## Bi₂Se₂Te (Immm)
GAM results
cell volume per atom: 38.2 Å³ per atom
lab value: Bi2Se2Te (R-3m): volume 29.43 Å³/atom (diffraction)

## MgGaAlSeSTe2 (P1), +0.5% biaxial strain in the (010) plane
MACE-MPA-0 (machine-learned potential) results
cell volume per atom: 29.1 Å³ per atom